Computed values

body-centered tetragonal In; r²SCAN+rVV10; density of states N(E) averaged over approximately EF ± 0.2 eV: 0.417 states/eV per atom; mean carrier speed at the Fermi energy: 15.99 10⁵ m/s; direction-averaged ωp: 11.01 eV; basal-plane Drude plasma energy ħω_p: 11.23 eV; unscreened plasma frequency along c: 10.56 eV; orientation-averaged ρλ product: 6.964 10⁻¹⁶ Ω m² [lab value: plasma energy = 10.9 eV (unrestricted Drude plus two-Lorentz fit)]